formula	space group	case	experiment	functional	remark	result
ZnCd	Fd$\bar{3}$m, No. 227	-	-	GGA-PBEsol	-	density of states within about 0.2 eV of the Fermi level 0.357 states/eV per atom; mean Fermi velocity 15.29 10⁵ m/s
delta′-NbN	P63/mmc	-	NbN (hexagonal epsilon-NbN, P63/mmc): Debye temperature 738 K (ceramic, 300 K, from elastic constants, ultrasonic interferometry)	GGA-PBEsol	-	elastic Debye temperature 756.5 K
Cu3Au-type Pt$_3$Sc	-	+4.5% [001] uniaxial strain	-	PET-MAD-S 1.6 (machine-learned potential)	without LO-TO splitting	highest zone-center phonon frequency 208 cm-1
diamond cubic Si	Fd-3m	-	highest zone-centre phonon 523 cm⁻¹ (298 K, Raman scattering)	GGA-PBEsol	without LO-TO splitting	highest zone-center phonon frequency 508 cm-1
rock salt lead monotelluride	-	2 GPa	PbTe (Fm-3m) at ambient pressure: a = 6.45 Å (286 K); PbTe (altaite, Fm-3m) at ambient pressure: density 8.16 g/cm³ (293 K)	GGA-PBEsol	-	lattice constant a 6.356 Å; density 8.661 g/cm³; mean distance to the nearest neighbour 3.178 Å; shortest distance from Pb to its first shell of neighbours 3.178 Å; longest distance from Pb to its first shell of neighbours 3.178 Å; change in volume -3.978 %
B2NP	Cm	-1.5% uniaxial strain along [010]	-	DFT-LDA	-	energy relative to the unstrained cell 3.409 meV/atom; uniaxial stress, positive in tension -7.782 GPa
HgPb$_2$Te$_3$	P$\bar{3}$m1, No. 164	-	-	PET-OMat-S (machine-learned potential)	-	lowest optical phonon at the zone centre (negative if imaginary) 22.37 cm⁻¹
indium monophosphide (InP)	-	-2.25% [001] uniaxial strain	unstrained InP (F-43m): volume 25.41 Å³/atom (diffraction)	PBE+D3	-	volume 26.1 Å³/atom
Nb$_2$TaZrN$_4$	P4mm, No. 99	-	-	r²SCAN+SOC	-	density of states within about 0.2 eV of the Fermi level 0.404 states/eV per atom
rock salt scandium monoantimonide	Fm$\bar{3}$m, No. 225	3 GPa	-	GGA-PBEsol	-	elastic constant C44 22.24 GPa; Poisson's ratio (Hill average) 0.295; longitudinal speed of sound in a polycrystal 4.827 km/s; transverse speed of sound in a polycrystal 2.603 km/s; elastic Debye temperature 301.7 K
AlBaGeH	P3m1, No. 156	4 GPa	AlBaGeH (P3m1) at ambient pressure: a = 4.344 Å (295 K, powder X-ray diffraction)	GGA-PBEsol	-	lattice constant a 4.271 Å; lattice constant c 4.876 Å; density 5.129 g/cm³; mean distance to the nearest neighbour 2.121 Å; shortest distance from Al to its first shell of neighbours 1.733 Å; longest distance from Al to its first shell of neighbours 1.733 Å
aluminium (Al)	-	12 GPa	-	rSCAN	-	density of states within about 0.2 eV of the Fermi level 0.316 states/eV per atom; mean Fermi velocity 15.58 10⁵ m/s
vanadium(II) selenide (VSe)	P6$_3$/mmc, No. 194	cell parameters taken from NiSe	-	GGA-PBE	doubtful	lowest optical phonon at the zone centre (negative if imaginary) 217.6 cm⁻¹
aluminium arsenide (AlAs)	-	-0.8% [001] uniaxial strain	unstrained AlAs (F-43m): volume 22.67 Å³/atom (diffraction)	PBE+D3	-	volume 23.1 Å³/atom
boron nitride (BN)	F$\bar{4}$3m, No. 216	6 GPa	BN (c-BN, F-43m) at ambient pressure: a = 3.616 Å (298 K, X-ray structural analysis); BN (cubic (cBN), F-43m) at ambient pressure: density 3.43 g/cm³ (293 K)	GGA-PBEsol	-	lattice constant a 3.589 Å; density 3.565 g/cm³; mean distance to the nearest neighbour 1.554 Å; shortest distance from B to its first shell of neighbours 1.554 Å; longest distance from B to its first shell of neighbours 1.554 Å; change in volume -1.502 %
rock salt strontium monotelluride	-	1 GPa	SrTe (Fm-3m) at ambient pressure: smallest direct gap 3.6 eV (optical spectroscopy)	GW (G0W0 from PBE)	-	calculated band gap 2.66 eV